Calculated properties

HSE06+D3 run on CdSr2Br6 (R-3m, no. 166) finished: calculated band gap = 3.80 eV
HSE06 run on Cs3RbPb4 (Cc) finished: calculated band gap = 0.86 eV
DD-r2SCANH with spin-orbit coupling run on CuTe2Cl (P21/c, no. 14) finished: calculated band gap = 1.20 eV; vs measured: optical gap 1.2 eV (single crystal, 298 K, spectral reflectance)
HSE06 run on BiCs2Cl5 (C2/m, no. 12) finished: calculated band gap = 4.64 eV
HSE06 run on Sr3Ta2O8 (R-3m) finished: calculated band gap = 5.74 eV
HSE06 run on TaTlS3 (Pnma, no. 62) finished: calculated band gap = 0.92 eV; vs measured: optical gap 0.78 eV (at an unstated temperature)
r2SCAN run on OsWB (Fddd, no. 70), NSP calculation finished: calculated band gap = 0.00 eV
HSEsol run on NbS2I2 (C2/m, no. 12) finished: calculated band gap = 2.21 eV
HSE06 run on LiNa2PS4 (I-42m, no. 121) finished: calculated band gap = 3.48 eV
PBE run on Cs3RbTe (Pm-3m) finished: calculated band gap = 0.00 eV
r2SCANh run on CdSrO2 (R-3m, no. 166) finished: calculated band gap = 3.08 eV
HSE06 run on tetradymite (Bi2Te2S) finished: calculated band gap = 0.78 eV; vs measured: band gap 0.22 eV (polycrystal, from the Seebeck coefficient against temperature)